First-principles data

ordered MgS0.5Se0.5 (#115) was studied in TASK, where its computed band gap equals 4.96 eV.
Within vdW-DF-cx, PtTeCl2 (P-1) is found to have a computed band gap of 0.97 eV.
Al1 Cs2 F6 Li1 (#164) was studied in TM, where its computed band gap equals 7.46 eV.
Au8 Cr1 (#139) was studied in HSEsol, where its computed band gap equals 0.00 eV.
In2 Nb1 O8 Ta1 (#3) (+1.5% biaxial strain in the (010) plane) was studied in HSE06 hybrid DFT, where its computed band gap equals 4.86 eV.
Within DFT (PBEsol), Al3 Cu3 Nb1 Ti1 (#99) is found to have a computed band gap of 0.00 eV.
Ba1 Br6 Ni1 (#166) was studied in PBEsol+DMFT, where its computed band gap equals 0.00 eV.
Al2 N5 Sc2 Y1 (#160) (+3% biaxial strain in the (0001) plane) was studied in DFT (PBEsol), where its computed band gap equals 0.18 eV.
Mo1 O5 Sr2 (#5) (at 6 GPa) was studied in SCAN, where its computed band gap equals 3.43 eV.
Sn3GeO4 (R3) was studied in DFT (PBEsol), where its computed band gap equals 1.76 eV.
Pd1 Pt1 Ti4 (#123) was studied in r2SCAN meta-GGA, where its computed band gap equals 0.00 eV.
wolframite-type scandium tantalate (+1.5% biaxial strain in the (010) plane, other dimensions held) was studied in HLE17, where its computed band gap equals 3.84 eV.
Cd1 Ni6 Ta1 (#123) was studied in HISS, where its computed band gap equals 0.00 eV.
Within WC, HfZr2Au (P4/mmm) is found to have a computed band gap of 0.00 eV.
When unstrained CeO2 (fluorite, Fm-3m) is measured, the band gap is 3.2 eV (single crystal, UV-visible absorption). Within r2SCAN meta-GGA, ceria (cerium dioxide) (#225) (-3% biaxial strain in the (110) plane) is found to have a computed band gap of 2.22 eV.
Ag2 Au3 (#12) (at 8 GPa) was studied in r2SCAN meta-GGA, where its computed band gap equals 0.00 eV.
Al4 Ge1 Mn4 Si3 (#107) was studied in HSE06 hybrid DFT, where its computed band gap equals 0.00 eV.
Experiment gives unstrained O5 Sr2 W1 (Pna21) a band gap of 4.0 eV (powder, UV-vis diffuse reflectance). Within r2SCAN meta-GGA, O5 Sr2 W1 (#15) (-1.2% biaxial strain in the (001) plane) is found to have a computed band gap of 2.88 eV.
Within DFT-LDA, ZrSHCl (R3m) (-2.4% uniaxial strain along [1-100]) is found to have a computed band gap of 1.91 eV.
Ti6O (P-31m) (-2% biaxial strain in the (11-20) plane) was studied in HSE06 hybrid DFT, where its computed band gap equals 0.00 eV.
Cl5 F3 Ni2 (#8) was studied in HSE06 hybrid DFT (remark: not the ground state; doubtful), where its computed band gap equals 2.73 eV.
Li3Ta2NbO9 (Cmmm) was studied in HSE06 hybrid DFT, where its computed band gap equals 3.51 eV.
Ag2 In1 Zr1 (#99) was studied in HSE06 hybrid DFT, where its computed band gap equals 0.00 eV.
Within HSE06 hybrid DFT, Au2 Ga2 Sc1 Sr1 (#164) (on the lattice of SrYAu2Ga2) is found to have a computed band gap of 0.00 eV.
As1 Ca1 Cd1 Cl1 (#166) (on the lattice of CaZnAsCl) was studied in r2SCAN meta-GGA, where its computed band gap equals 1.81 eV.
Measurements on unstrained SiP (Cmc21) find a band gap of 1.71 eV. silicon phosphide (#160) (on the lattice of GeP) was studied in HSE06 hybrid DFT, where its computed band gap equals 0.71 eV.
Ru1 Ta1 W2 (#216) was studied in HSE06 hybrid DFT, where its computed band gap equals 0.00 eV.
Ga1 P1 W2 (#99) was studied in PBEsol+SOC, where its computed band gap equals 0.00 eV.
Ag1 Ge1 Sb1 (#186) (on the lattice of NaGeSb) was studied in HSE06 hybrid DFT, where its computed band gap equals 0.00 eV.
Within M08-HX, Mg2Sn3S3Se2 (R-3m) is found to have a computed band gap of 2.11 eV.
Within evGW@r2SCAN, Au1 K1 Mg1 Se2 (#13) is found to have a computed band gap of 3.89 eV.
K4Ba4AsP3 (P-43m) was studied in DFT-LDA, where its computed band gap equals 0.87 eV.